When GeP (C2/m) is measured, the volume is 20.75 Å³/atom (90 K, diffraction). We ran MACE-MPA-0+D3(BJ) (machine-learned potential) on trigonal GeP [P-3m1, No. 164] and found that its atomic volume is 19.9 Å3/atom.
We ran PBEsol on Cs2Ni3S4 [Fmmm] and found that its atomic volume is 23.5 Å3/atom.